Simulation summary

monoclinic TiV₃O₉ in #9 by r2SCAN+U and HSE06 → elastic constant (C11) 67.3 GPa, elastic constant (C12) 28.0 GPa, elastic constant (C13) 11.6 GPa, elastic constant (C22) 93.5 GPa, elastic constant (C23) 36.9 GPa, elastic constant (C33) 73.9 GPa
orthorhombic InO(OH) in #31 by r²SCAN → elastic constant (C44) 101 GPa, elastic constant (C55) 54.7 GPa, elastic constant (C66) 56.6 GPa
monoclinic SiTe in #5 by r2SCAN+rVV10 and r2SCAN → elastic constant (C46) 2.6 GPa
SrGa2O4 in P21 by r²SCAN → elastic constant (C44) 44.1 GPa, elastic constant (C55) 49.0 GPa, elastic constant (C66) 34.9 GPa, elastic constant (C15) 8.0 GPa, elastic constant (C25) -3.3 GPa, elastic constant (C35) 1.7 GPa
hexagonal YMnO₃ in #185 by r2SCAN+U and HSE06 → elastic constant (C11) 228 GPa, elastic constant (C12) 112 GPa, elastic constant (C13) 128 GPa, elastic constant (C33) 326 GPa, elastic constant (C44) 101 GPa; vs measured: C11 = 185 GPa (hexagonal, single crystal, 4 K, pulsed-echo ultrasound), C33 = 298 GPa (hexagonal, single crystal, 4 K, pulsed-echo ultrasound), C44 = 98.6 GPa (hexagonal, single crystal, 4 K, pulsed-echo ultrasound)
tetragonal ordered InSb₀.₅P₀.₅ in #122 by r2SCAN+rVV10 and r2SCAN → elastic constant (C11) 81.5 GPa, elastic constant (C12) 44.7 GPa, elastic constant (C13) 45.3 GPa, elastic constant (C33) 80.1 GPa, elastic constant (C44) 37.2 GPa, elastic constant (C66) 35.9 GPa
tetragonal MgZnSi₂P₄ in #82 by r²SCAN → elastic constant (C16) -0.8 GPa
tetragonal La₂Ag₂O₂SeS in #99 by r²SCAN → elastic constant (C11) 152 GPa, elastic constant (C12) 53.7 GPa, elastic constant (C13) 52.2 GPa, elastic constant (C33) 92.0 GPa, elastic constant (C44) 32.0 GPa, elastic constant (C66) 47.7 GPa
orthorhombic GaIrS in #31 by r²SCAN → elastic constant (C44) 119 GPa, elastic constant (C55) 59.8 GPa, elastic constant (C66) 95.8 GPa
Ba2TiSi2O8 in P4bm by r²SCAN → elastic constant (C11) 197 GPa, elastic constant (C12) 95.1 GPa, elastic constant (C13) 50.3 GPa, elastic constant (C33) 99.2 GPa, elastic constant (C44) 25.6 GPa, elastic constant (C66) 71.5 GPa; vs measured: C11 = 140 GPa (fresnoite, 298 K, constant electric field), C12 = 36 GPa (fresnoite, 298 K, constant electric field), C13 = 44 GPa (fresnoite, 298 K), C33 = 100 GPa (fresnoite, 298 K), C44 = 33 GPa (fresnoite, 298 K, constant electric field), C66 = 59 GPa (fresnoite, 298 K, constant electric field)
monoclinic Pb₃GeO₅ in #4 by r²SCAN → elastic constant (C44) 26.5 GPa, elastic constant (C55) 27.6 GPa, elastic constant (C66) 32.9 GPa, elastic constant (C15) 2.7 GPa, elastic constant (C25) 2.3 GPa, elastic constant (C35) 0.3 GPa
monoclinic LaSnF₇ in #4 by r²SCAN → elastic constant (C11) 57.8 GPa, elastic constant (C12) 31.5 GPa, elastic constant (C13) 25.0 GPa, elastic constant (C22) 38.8 GPa, elastic constant (C23) 14.3 GPa, elastic constant (C33) 118 GPa
β-SeO2 in Pmc21 by r2SCAN+rVV10 and r2SCAN → elastic constant (C44) 11.6 GPa, elastic constant (C55) 15.3 GPa, elastic constant (C66) 16.2 GPa
rhombohedral BaAl₂Sb₂O₇ in #155 by r²SCAN → elastic constant (C11) 124 GPa, elastic constant (C12) 56.5 GPa, elastic constant (C13) 31.7 GPa, elastic constant (C33) 83.2 GPa, elastic constant (C44) 14.9 GPa, elastic constant (C14) 2.1 GPa
orthorhombic Ba₅(BO₃)₃Br in #20 by r²SCAN → elastic constant (C44) 21.2 GPa, elastic constant (C55) 18.2 GPa, elastic constant (C66) 17.6 GPa
rhombohedral NiCo₄VS₈ in #160 by r2SCAN+U and HSE06 → elastic constant (C44) 60.1 GPa, elastic constant (C55) 41.0 GPa, elastic constant (C66) 51.9 GPa, elastic constant (C15) -18.4 GPa, elastic constant (C25) 1.2 GPa, elastic constant (C35) 3.1 GPa
orthorhombic SrCaZnP₂ in #36 by r²SCAN → elastic constant (C11) 132 GPa, elastic constant (C12) 39.0 GPa, elastic constant (C13) 29.7 GPa, elastic constant (C22) 101 GPa, elastic constant (C23) 39.6 GPa, elastic constant (C33) 65.9 GPa
orthorhombic Mg₂PN₃ in #36 by r²SCAN → elastic constant (C11) 316 GPa, elastic constant (C12) 112 GPa, elastic constant (C13) 102 GPa, elastic constant (C22) 294 GPa, elastic constant (C23) 117 GPa, elastic constant (C33) 210 GPa
orthorhombic YBO₂Se in #36 by r²SCAN → elastic constant (C44) 47.0 GPa, elastic constant (C55) 19.1 GPa, elastic constant (C66) 0.8 GPa
monoclinic SeS in #5 by r2SCAN+rVV10 and r2SCAN → elastic constant (C44) 3.2 GPa, elastic constant (C55) 14.7 GPa, elastic constant (C66) 4.5 GPa, elastic constant (C15) 1.7 GPa, elastic constant (C25) -1.0 GPa, elastic constant (C35) -0.8 GPa
orthorhombic ZnMnF₄ in #30 by r2SCAN+U and HSE06 → elastic constant (C44) 42.8 GPa, elastic constant (C55) 23.2 GPa, elastic constant (C66) 38.9 GPa
tetragonal Ag₃Ga₂AlSe₆ in #82 by r²SCAN → elastic constant (C11) 77.2 GPa, elastic constant (C12) 50.5 GPa, elastic constant (C13) 50.7 GPa, elastic constant (C33) 67.5 GPa, elastic constant (C44) 20.4 GPa, elastic constant (C66) 26.7 GPa
cubic BiRhSe in #198 by r²SCAN → elastic constant (C11) 216 GPa, elastic constant (C12) 59.8 GPa, elastic constant (C44) 53.9 GPa
Pb3ZrTi2O9 in Cm by r²SCAN → elastic constant (C11) 118 GPa, elastic constant (C12) 66.3 GPa, elastic constant (C13) 64.7 GPa, elastic constant (C22) 250 GPa, elastic constant (C23) 78.1 GPa, elastic constant (C33) 231 GPa